DFT results

GGA-PBEsol run on HfO₂ (hafnium dioxide) (Pca2₁) finished: lowest optical-branch frequency at the BZ center (negative for an imaginary mode) = 120.0 1/cm
PET-OMat-S (machine-learned potential) run on Sc₂GaAl₃N₆ (C2/m) finished: bulk modulus K = 219 GPa
GGA-PBEsol run on HfZrO₄ (hafnium zirconate) (Pc), -2.4% [001] uniaxial strain finished: first-shell O bond distance (max.) = 2.241 Å, average transverse strain = 0.657 %
GGA-PBE run on Li₂PtGa (F4̄3m) (remark: without LO-TO splitting) finished: highest optical phonon frequency at Γ = 417 1/cm
GGA-PBE run on SnGeSSe (Pmc2₁) finished: orientationally averaged effective hole mass (harmonic average) = 0.392 m_e
SevenNet-0+D3(BJ) (machine-learned potential) run on BaSrCuO₃ (Imm2), -1% (001) biaxial strain finished: atomic volume = 16 Å³/atom
PBE+D3(BJ) run on Mo₂ReS₆ (P3m1), pressure: 1 GPa finished: relative change in volume ΔV/V_0 = -2.106 %
SevenNet-0 (machine-learned potential) run on Zr4CN3 (Cmmm) finished: atomic volume = 13 Å³/atom
SevenNet-l3i5 (machine-learned potential) run on InGaScAlS₆ (R3) finished: E_form = -1.0 eV/atom
MACE-MPA-0 (machine-learned potential) run on CuCd₂GaTe₄ (Cm) finished: lowest optical-branch frequency at the BZ center (negative for an imaginary mode) = 33.01 1/cm
DFT-LDA run on PbZrN₂ (P3m1), pressure: 3 GPa finished: calculated bandgap energy = 0.5 eV
SevenNet-0 (machine-learned potential) run on Ta₃VS₁₀ (P4mm), pressure: 2 GPa finished: atomic volume = 32 Å³/atom
DFT-LDA run on Ti₂O₃ (titanium sesquioxide) (R3̄c), in the unit cell of V₂O₃ finished: calculated bandgap energy = 0.0 eV; vs observed: unstrained Ti2O3 (corundum, R-3c): band gap = 0.2 eV (approximate, semiconducting phase below 390 K)
CHGNet 0.3.0 (machine-learned potential) run on Hf₂SSe₃, 2D form, ε_biax = +3% in plane finished: lowest optical-branch frequency at the BZ center (negative for an imaginary mode) = 21.20 1/cm
r2SCAN meta-GGA run on HfSnSi₂O₈ (P3) finished: calculated smallest direct gap = 3.936 eV
SCAN run on Nb3Ru2Al7 (Fmmm), -1.5% biaxial strain in the (100) plane, other dimensions held finished: DOS within ~0.4 eV of E_F = 0.633 states/eV per atom
WC run on Co₂Si (dicobalt silicide) (P6₃/mmc), pressure: 3 GPa finished: DOS within ~0.2 eV of E_F = 0.906 states/eV per atom
GGA-PBEsol run on S (sulphur) (P3₁21) finished: calculated bandgap energy = 1.9 eV; vs observed: S (native sulfur, Fddd): band gap = 2.6 eV (approximate)
GGA-PBE run on In₂GaAsSb₂ (P3m1), +1% [11̄00] uniaxial strain finished: lowest optical-branch frequency at the BZ center (negative for an imaginary mode) = 33.66 1/cm
rSCAN run on MgFeF₄ (Cmmm), -2.25% strain along [001], no Poisson relaxation finished: maximum site-projected spin moment = 3.725 μ_B, applied uniaxial stress (σ > 0 for tension) = -4.017 GPa
r2SCAN meta-GGA run on InSb (indium(III) antimonide) finished: atomic volume = 35 Å³/atom; vs observed: volume = 34.12 Å³/atom (diffraction)
GGA-PBE run on GaPSe₄ (I4̄), -3.6% (001) biaxial strain (remark: without LO-TO splitting) finished: highest optical phonon frequency at Γ = 402 1/cm
GGA-PBE run on CdSc₂O₄ (Fd3̄m) finished: conduction-band effective mass = 0.35 m_e
r2SCAN meta-GGA run on Ru₂WVO₈ (Cmmm) finished: E_form = -1.8 eV/atom